First-principles data

When a (10-10)-oriented surface of AuNiPd2 (space group R-3m, #166) (7.9 Å film) is calculated with HSE (remark: doubtful: it includes the strain energy of another functional's geometry), the γ_surf is 1.49 J m-2.
When the (010) surface of SnGeSeTe (space group R3m) (4.2 Å film) is calculated with AM05, the ionisation energy is 4.59 eV.
When the (100) surface of MnCo4Ni8 (space group C2/m) (7.8 Å film) is calculated with HSE, the net magnetic moment μ is 1.43 μB/atom.
We ran r²SCAN on beta-MoB2 (space group R-3m) and found that its average DOS within approximately ±0.4 eV of the Fermi level is 0.284 states/eV per atom.
We ran HSE on Vac_Ga⁰ (site 1 of 2) in Ga4SrO7 (space group Pmn21, #31) (48-atom cell) and found that its calculated energy of the lowest unoccupied state relative to the highest occupied state is 2.711 eV, its total spin moment ms of the cell is 1 μB and its largest local spin magnetic moment μ_spin is 0.793 μB.
We ran r²SCAN on Sb_Sn (next to 2 Ge and 2 Sn) in Sn3SiGe4 (space group Pmm2, #25) (1 in 12) and found that its average DOS within approximately ±0.4 eV of the Fermi level is 0.177 states/eV per atom.
We ran r2SCAN+D3(BJ) on Zn_Mo in Mo2ZrO8 (space group P-3m1, #164) (16.7% Zn) and found that its total spin moment ms of the cell is 4 μB.
We ran N12 on C_N (site 2 of 2) in ZnHf4N3 (space group P63/mmc, #194) (1 in 18) (remark: doubtful: it includes the strain energy of another functional's geometry) and found that its substitution energy is 1.11 eV.
When an isolated sheet of Sn2Zr2S7Se (space group Pm, #6) (1 layer) is calculated with HSE12, the calculated energy band gap is 1.41 eV.
When AlCuIrNb (space group F-43m, #216) is calculated with r²SCAN (remark: doubtful: the gap is so narrow that the bands may be crossed or inverted), the calculated min. direct gap is 1.099 eV.
When Vac_Cd⁰ (next to 4 Se) in Cd2SSe (space group Pmm2, #25) (24-atom cell) is calculated with EV93 (remark: doubtful), the total spin moment ms of the cell is 0.472 μB and the largest local spin magnetic moment μ_spin is 0.070 μB.
We ran HSE on a (010)-oriented surface of PdPtTe2Se2 (space group P21/c, #14) (16.3 Å film) (remark: doubtful: it includes the strain energy of another functional's geometry) and found that its γ_surf is 0.25 J m-2.
When a (001)-oriented surface of CoGeTe (space group Pbca, #61) (16.5 Å film) is calculated with r²SCAN, the E_vac − E_CBM is 4.74 eV.
We ran LDA on Sb_S (site 5 of 5) in Zn2Cd4S5Te (space group P1, #1) (1 in 10) (remark: doubtful) and found that its total spin moment ms of the cell is 0.330 μB and its largest local spin magnetic moment μ_spin is 0.147 μB.
When P_S in AuLiS2 (space group C2/m, #12) (8.33% P) is calculated with GGA-PBEsol (remark: doubtful), the lattice parameter a is 7.725 Å.
When Ru_V in VTaO5 (space group Pnma, #62) (1 in 4) is calculated with HSE (remark: doubtful), the calculated largest spacing between adjacent energy levels near the Fermi level is 1.372 eV.
In experiments on V3S4 (P63/m), a = 9.118, c = 3.304 Å (295 K, diffraction). When V3S4 (space group P63/m, #176) is calculated with r²SCAN, the lattice parameter a is 9.090 Å and the lattice constant c is 3.233 Å.
When a (110)-oriented surface of TiZr4N5 (space group I4/m, #87) (10.0 Å film) is calculated with r²SCAN, the average DOS within approximately ±0.2 eV of the Fermi level is 0.388 states/eV per atom.
We ran r²SCAN on Zn_Al (site 1 of 5) in Al10MoW (space group P312, #149) (1 in 30) and found that its substitution energy is 0.58 eV.
When YSr2SbO6 (space group R-3, #148) is calculated with HLE16, the CBM effective mass is 0.64 m₀.
When an isolated sheet of Pt2ZrS2Se4 (space group Cm, #8) (1 layer) is calculated with sX-LDA, the calculated energy band gap is 1.13 eV.
We ran OFR2 on a (110)-oriented surface of MnP-type PdSi (8.7 Å film) and found that its average DOS within approximately ±0.2 eV of the Fermi level is 0.305 states/eV per atom.
We ran MS1 on HfZrTiNi (space group I4/mmm) and found that its calculated energy band gap is 0.00 eV.
We ran GGA-PBEsol on ZnLi2SiS2Te2 (space group C2, #5) and found that its formation enthalpy is -0.73 eV atom⁻¹.
In the lab, Ga2O3 (C2/m) shows an electron affinity of 4 eV (approximate). We ran LDA on a (11-20)-oriented surface of alpha-Ga2O3 (5.0 Å film) and found that its E_vac − E_CBM is 5.71 eV.
When a (11-20)-oriented surface of Co4IrRu2 (space group R3m, #160) (6.5 Å film) is calculated with GGA-PBEsol, the average nearest-neighbour interatomic distance is 2.394 Å, the distance between the top and bottom atomic planes of the slab is 5.133 Å and the minimum interatomic distance is 2.323 Å.
When Nb2CSb (space group R-3m, #166) is calculated with GGA-PBEsol, the formation enthalpy is -0.47 eV atom⁻¹.
We ran HSE on a (101)-oriented surface of AlNiHf4 (space group P4/mcc, #124) (6.1 Å film) (remark: doubtful: it includes the strain energy of another functional's geometry) and found that its γ_surf is 1.90 J m-2.
We ran WC on a (010)-oriented surface of SiGe (space group Cm, #8) (3.9 Å film, hydrogen-capped) and found that its ionisation energy is 4.88 eV.
When Ga_Al⁰ (site 1 of 3) in Al3Ga2In2N7 (space group Cm, #8) (28-atom cell) is calculated with LAK, the calculated largest spacing between adjacent energy levels near the Fermi level is 2.050 eV and the calculated energy of the lowest unoccupied state relative to the highest occupied state is 2.050 eV.
When Ca_Y (site 2 of 2) in Pt12ScY3 (space group P4/mmm, #123) (1 in 6) is calculated with r²SCAN, the lattice parameter a is 4.071 Å, the lattice constant c is 16.24 Å, the average bond length at the dopant site (12 nearest neighbors) is 2.892 Å and the relative change in volume per atom is -0.250 %.
We ran LDA on a (110)-oriented surface of Cr2MoW3 (space group P4/mmm, #123) (4.3 Å film) (remark: doubtful: it includes the strain energy of another functional's geometry) and found that its γ_surf is 3.32 J m-2.